PET-MAD-S 1.6 (machine-learned potential) run on La2Au3Sb in Pmm2, +1% biaxial strain in the (001) plane finished: total energy per atom referenced to zero strain = 1.253 meV atom⁻¹, average in-plane normal stress (+ tensile, − compressive) = 0.771 GPa
DFT (LDA) run on Cd2SSe in R3m finished: lowest zone-centre optic mode frequency (negative when imaginary) = 35.48 cm^-1
DFT-PBEsol run on CaZrSi2 in Amm2 finished: DOS at the Fermi level = 0.472 states/eV per atom, average Fermi velocity = 4.104 10⁵ m/s
DFT-PBEsol run on ZrGeSi2O8 in I-4, +0.75% biaxial strain in the (001) plane finished: total energy per atom referenced to zero strain = 1.360 meV atom⁻¹, average in-plane normal stress (+ tensile, − compressive) = 3.321 GPa
DFT-PBEsol run on SnGeSSe in Pmc21 finished: heat of formation = -0.37 eV/atom
MACE-MPA-0 (machine-learned potential) run on PtNi5Ge2Si4 in Pm, +1.5% biaxial strain in the (010) plane finished: atomic volume = 12.7 Å^3/atom
revTPSS run on MnSiCO in Cm, -0.75% biaxial strain in the (001) plane finished: net magnetic moment μ = 0.00 μB/atom
DFT-PBEsol run on Mn2NH in R-3m, on the lattice of Mn2NF finished: calculated electronic band gap = 0.00 eV
DFT-PBE run on TiAl3-type NbGa3 finished: D_calc = 7.795 g cm⁻³, average nearest-neighbour interatomic distance = 2.705 Å, lattice constant a = 3.825 Å, unit-cell edge length c = 8.795 Å, average of the 12 shortest interatomic distances from the Nb site = 2.844 Å [expt.: a = 3.79, c = 8.731 Å (D022)]
DFT-PBEsol run on CrMoN2 in P-3m1, +2.25% uniaxial strain along [1-100] finished: DOS within ~0.2 eV of E_F = 0.669 states/eV per atom, average Fermi velocity = 4.358 10⁵ m/s, total energy per atom referenced to zero strain = 7.068 meV atom⁻¹, applied uniaxial stress (σ > 0 for tension) = 11.16 GPa
DFT-PBEsol run on WMoO6 in P4mm, +2% biaxial strain in the (001) plane finished: total energy per atom referenced to zero strain = 14.66 meV atom⁻¹, average in-plane normal stress (+ tensile, − compressive) = 8.651 GPa
hybrid DFT (HSE06) run on Ta3SbO10 in P4mm finished: calculated electronic band gap = 3.03 eV
PBE+rVV10L run on sc As finished: bulk modulus B = 84 GPa [expt.: As (R-3m): bulk modulus = 41.2 GPa (single crystal, single-crystal X-ray diffraction in helium at room temperature)]
DFT (r2SCAN) run on Cs4As3Cl3 in Cm, -2% biaxial strain in the (001) plane finished: calculated lowest direct band-gap energy E_dir = 0.580 eV
PET-OMat-S (machine-learned potential) run on Si11C in Cm finished: atomic volume = 18.5 Å^3/atom
DFT-PBEsol run on SrVSb2 in I4/mmm finished: atomic volume = 26.0 Å^3/atom
r2SCAN+rVV10 run on InGaP2 in P3m1 finished: elastic stiffness constant C33 = 171.2 GPa, elastic stiffness constant C44 = 34.44 GPa
DFT-PBEsol run on diamond (C) finished: Hill shear modulus = 525.1 GPa, VRH Young's modulus = 1135 GPa, elastic stiffness constant C11 = 1066 GPa, elastic stiffness constant C12 = 143.0 GPa, elastic stiffness constant C44 = 572.2 GPa [expt.: shear modulus = 536 GPa (diamond, isotropic-solid value), Young's modulus = 1200 GPa (diamond, approximate value), C11 = 1076 GPa (diamond, single crystal, 298 K, adiabatic), C12 = 125.2 GPa (cubic, 298 K), C44 = 578 GPa (diamond, single crystal, 298 K)]
DFT (LDA) run on ZrMoS4 in P-6m2 (remark: without LO-TO splitting) finished: highest-frequency Γ mode without LO–TO splitting = 428 cm^-1
DFT-PBEsol run on ScNaF4 in R-3m, +0.8% uniaxial strain along [0001] finished: atomic volume = 12.2 Å^3/atom [expt.: unstrained ScNaF4 (P31): volume = 12.50 Å³/atom (293 K, diffraction)]
GFN1-xTB (tight binding) run on In2GaAlN4 in P3m1, +1.6% biaxial strain in the (0001) plane, other dimensions held finished: total energy per atom referenced to zero strain = 4.292 meV atom⁻¹, average in-plane normal stress (+ tensile, − compressive) = 2.902 GPa
DFT (r2SCAN) run on Al2Te3 in P61 finished: calculated lowest direct band-gap energy E_dir = 1.851 eV [expt.: Al2Te3 (wurtzite, P63mc): optical gap = 2.2 eV (300 K)]
DFT (LDA) run on IrRh3 in P-6m2 finished: atomic volume = 13.4 Å^3/atom
DFT-PBE run on beta-Y2Si2O7 in C2/m, +1% uniaxial strain along [010] (remark: without LO-TO splitting) finished: highest-frequency Γ mode without LO–TO splitting = 1045 cm^-1